Formula & Symmetry & System & Theory & Remark & Result & measured \\
\hline
GaAl$_5$P$_3$As$_3$ & P3m1 & - & DFT (PBEsol) & - & elastic constant C$_{13}$ 41.25 GPa; elastic constant C$_{33}$ 154.2 GPa; elastic constant C$_{44}$ 38.02 GPa; VRH Poisson's ratio 0.268; empirically estimated Vickers hardness 6.539 GPa & - \\
Sr$_3$CrN$_3$ (0001) & P6$_3$/m & slab thickness = 7.9 Å & DFT (PBE) & doubtful & avg. NN distance r$_{NN}$ 2.124 Å; slab thickness between the outermost nuclei 5.172 Å; minimum nearest-neighbour distance 1.728 Å & - \\
SnGeSi$_4$ (100) & Imm2 & 4.0-Å-thick slab passivated with hydrogen & DFT (PBE) & - & ionisation energy 4.79 eV & - \\
MoCo2B4 & Immm & (001) surface, 18.6 Å film & DFT (PBEsol) & - & E$_{vac}$ − E$_F$ 5.11 eV & - \\
Heusler LiAg2Sn & Fm-3m & (110) surface, 6.9 Å film & DFT (PBE) & - & near-Fermi-level density of states (DOS, window half-width ≈ 0.2 eV) 0.396 states/eV per atom & - \\
WMoO$_6$ & Pmc2$_1$ & nanosheet, 1 layer thick & RPBE & doubtful & conduction band minimum below the vacuum level 7.41 eV & - \\
GeSiO4 & P21/c & (010) surface, 10.9 Å film & DFT (PBE) & - & ionisation energy 8.31 eV & - \\
ZrB$_2$ & Cmmm & - & DFT (LDA) & - & near-Fermi-level density of states (DOS, window half-width ≈ 0.4 eV) 0.096 states/eV per atom & - \\
ZrTiS$_4$ (010) & P2$_1$/m & slab thickness = 7.3 Å & hybrid DFT (HSE06) & - & conduction band minimum below the vacuum level 4.69 eV & - \\
SnPb$_3$O$_4$ & I4mm & nanosheet, layer count 2 & DFT (LDA) & doubtful & conduction band minimum below the vacuum level 2.31 eV & - \\
fcc Ni & - & - & DFT (r2SCAN) & - & near-Fermi-level density of states (DOS, window half-width ≈ 0.4 eV) 1.204 states/eV per atom; spin polarization near the Fermi level -74.00 %; max. atomic spin moment m$_s$ 0.776 μ_B & ordered moment 0.6 μB (fcc, for Ni, 0 K, neutron diffraction) \\
HfZrO4 & Pc & - & DFT (PBEsol) & - & a-axis lattice constant 5.035 Å; lattice parameter b 5.239 Å; unit-cell edge length c 5.056 Å; density 8.310 g/cm^3; avg. NN distance r$_{NN}$ 2.064 Å; conventional unit cell angle β 90.27 degrees & - \\
NbMoCN & R3m & W substitutional on Mo, 1 of 7 replaced & DFT (PBE) & - & substitution energy 0.28 eV & - \\
rock-salt PbTe (001) & Fm$\bar{3}$m & slab thickness = 9.8 Å & r2SCAN+rVV10 & doubtful: it includes the strain energy of another functional's geometry & surface energy per unit area 0.37 J/m2 & - \\
spinel CdIn$_2$O$_4$ & - & - & WC & - & V/N 13.9 Å³/atom & volume 13.75 Å³/atom (diffraction) \\
Sn$_3$Si & P$\bar{4}$m2 & - & PET-MAD-S 1.6 (machine-learned potential) & - & V/N 31.2 Å³/atom & - \\